Calculated properties

We ran DFT (PBE) on Li2ZrSiO5 [P4/nmm] and found that its theoretical energy gap is 4.81 eV.

When alpha-InI3O9 is calculated with HSE06@PBE, the theoretical energy gap is 4.78 eV.

Measurements on bulk KSnAs (P63mc) find a band gap of 0.65 eV (powder, diffuse reflectance). We ran HSE06 hybrid DFT on KSnAs (10-10) [P63mc] (d_slab = 10.7 Å) and found that its theoretical energy gap is 0.00 eV.

When Bi2Sb2SeSTe4 [Cm] is calculated with HSE06 hybrid DFT, the theoretical energy gap is 0.83 eV.

When Hf2CSi [Imm2] is calculated with r2SCAN meta-GGA, the theoretical energy gap is 0.00 eV.

We ran HSE06 hybrid DFT on HgZnSnSe3S [P1] and found that its theoretical energy gap is 1.71 eV.

When CaMgH4 [I41md] is calculated with HSE06@PBE, the theoretical energy gap is 4.36 eV.

When the (100) surface of YGaAlN3 [P21] (10.2 Å film) is calculated with HSE06@PBE, the theoretical energy gap is 2.94 eV.

When NbBSi2 (11-20) [R3m] (d_slab = 4.7 Å) is calculated with DFT (PBE), the theoretical energy gap is 0.00 eV.

We ran DFT (PBE) on MnCoS2 [R-3m] and found that its theoretical energy gap is 0.00 eV.

We ran WC on the (111) surface of TaAg3 [Pm-3m] (4.8 Å film) and found that its theoretical energy gap is 0.00 eV.

When Fe3CuCo4Mn4Ni4 [I4mm] is calculated with DFT (PBE), the theoretical energy gap is 0.00 eV.

In experiments on MgGeN2 (Pna21), the band gap is 4.28 eV (film, optical transmittance). We ran PBE+D3 on wurtzite-derived MgGeN2 (010) (d_slab = 13.3 Å) and found that its theoretical energy gap is 2.29 eV.

Measurements on SnI2 (C2/m) find an optical gap of 2.57 eV (the direct exciton band, at 13 K, by polarised reflectivity, on a single crystal). When SnI2 [P-3m1] is calculated with HSE06+D3(BJ), the theoretical energy gap is 2.29 eV.

When PbF4 [I4/mmm] is calculated with r2SCAN+rVV10, the theoretical energy gap is 2.54 eV.

When a 2D sheet of WMoO6 [Pm] (thickness of 2 layers) is calculated with DFT (PBE), the theoretical energy gap is 0.49 eV.

As measured, bulk ZnF2 (P42/mnm) has a band gap of 7.0 eV. We ran TPSS on tetragonal ZnF2 (110) (d_slab = 6.8 Å) and found that its theoretical energy gap is 3.66 eV.

When bulk BiSb3Te6 (alloy, R-3m) is measured, the band gap is 0.17 eV (FTIR absorption edge). We ran r2SCAN meta-GGA on a 2D sheet of BiSb3Te6 [Cm] (1-layer-thick film) and found that its theoretical energy gap is 1.03 eV.

In the lab, bulk Ga2O3 (β, C2/m) shows an optical gap of 4.7 eV (single crystal, (100) face, UV transmission). When monoclinic Ga2O3 (100) (d_slab = 18.2 Å) is calculated with rSCAN, the theoretical energy gap is 2.57 eV.

When CuAgBr2 [P-4m2] is calculated with DFT (PBEsol), the theoretical energy gap is 0.33 eV.

Experiment gives bulk GeBi2Te4 (R-3m) a band gap of 0.18 eV. When a sheet of GeBi2Te4 [R3m] (1 layer) is calculated with DFT-LDA, the theoretical energy gap is 0.32 eV.

We ran r2SCAN0 on In5Al2GaTe8 [C2] and found that its theoretical energy gap is 1.55 eV.

Measurements on bulk ZnO (zinc blende, F-43m) find a band gap of 3.27 eV. When B3 ZnO (110) (d_slab = 11.3 Å) is calculated with HSE06@PBE, the theoretical energy gap is 2.72 eV.

When La4MgZn3 [Im-3m] is calculated with PW91, the theoretical energy gap is 0.00 eV.

We ran HSE06@PBE on a slab model of the (100) surface of MgZnF4 (t_film ≈ 13 Å, surface ∥ parent {110}_tet) and found that its theoretical energy gap is 6.59 eV.

When MnS2 (001) [Pa-3] (d_slab = 10.9 Å) is calculated with DFT (PBEsol), the theoretical energy gap is 0.00 eV.

When Ba2HfZrO6 [P4/mmm] is calculated with HSE06 hybrid DFT, the theoretical energy gap is 4.92 eV.

We ran HSE06 hybrid DFT on a slab model of the (010) surface of MgZn2O3 (film thickness ~15 Å, {110}-oriented with respect to the parent cubic axes, Cd in place of the outermost Zn) and found that its theoretical energy gap is 2.27 eV.

We ran PBE+D3(BJ) on GaBP2 (11-20) [P3m1] (d_slab = 8.8 Å) and found that its theoretical energy gap is 0.65 eV.

When bulk HfO2 (amorphous) is measured, the band gap is 5.7 eV (electron energy loss spectroscopy). When HfO2 (100) [Pca21] (d_slab = 10.4 Å) is calculated with HSE06@PBE, the theoretical energy gap is 5.98 eV.

When WCrO6 [Amm2] is calculated with PBE0 (remark: doubtful), the theoretical energy gap is 3.13 eV.

Experiment gives Si0.5Ge0.5 (alloy, amorphous) an optical gap of 1.45 eV (film, hydrogenated a-Si,Ge:H, about 50 at.% Ge, glow discharge, Tauc plot). When SiGe [Ama2] is calculated with HSE06 hybrid DFT, the theoretical energy gap is 1.01 eV.